DFT results

Within DFT-r2SCAN, Pd4P (space group Pm) is found to have a volume per atom of 15 Å^3/atom.
barite-type potassium chlorate(VII) was studied in DFT-r2SCAN, where its volume per atom equals 15 Å^3/atom. As measured, KClO4 (Pnma) has a volume of 14.80 Å³/atom (120 K, diffraction).
Within DFT-r2SCAN, filled skutterudite SrFe$_4$Sb$_{12}$ is found to have a volume per atom of 23 Å^3/atom.
Within DFT-r2SCAN, CaYMg (space group P4/nmm) is found to have a volume per atom of 33 Å^3/atom.
Within DFT-r2SCAN, Sc$_2$GeN (space group P6$_3$/mmc, hexagonal) is found to have a volume per atom of 15 Å^3/atom.
Na$_2$Mg(CO$_3$)$_2$ (space group R$\bar{3}$, rhombohedral) was studied in rev-vdW-DF2, where its volume per atom equals 11 Å^3/atom. In experiments on it, the volume is 10.54 Å³/atom (diffraction).
Within DFT-r2SCAN, Cu$_2$Al (space group P6$_3$/mmc, hexagonal) is found to have a volume per atom of 12 Å^3/atom.
AgCuHgSiS$_4$ (space group Pc, monoclinic) was studied in r2SCAN+rVV10, where its volume per atom equals 20 Å^3/atom.
Within DFT-PBEsol, La4CoSn (space group C2/m) is found to have a volume per atom of 28 Å^3/atom.
Within DFT-r2SCAN, Sr$_2$Ga$_7$Ge (space group P$\bar{4}$m2, tetragonal) is found to have a volume per atom of 21 Å^3/atom.
Within DFT-r2SCAN, CaMg3(CO3)4 (space group R32) is found to have a volume per atom of 10 Å^3/atom. As measured, it has a volume of 10.19 Å³/atom (diffraction).
NaZnAs (space group P4/nmm) was studied in rev-vdW-DF2, where its volume per atom equals 20 Å^3/atom.
Within HSEsol, HgTeO$_4$ (space group P2/c, monoclinic) is found to have a volume per atom of 14 Å^3/atom.
Zr5N6 (space group C2/m) was studied in DFT-r2SCAN, where its volume per atom equals 13 Å^3/atom.
Within DFT-r2SCAN, V3TcB4 (space group #25) is found to have a volume per atom of 9 Å^3/atom.
Sc2InN (space group P63/mmc) was studied in DFT-r2SCAN, where its volume per atom equals 17 Å^3/atom.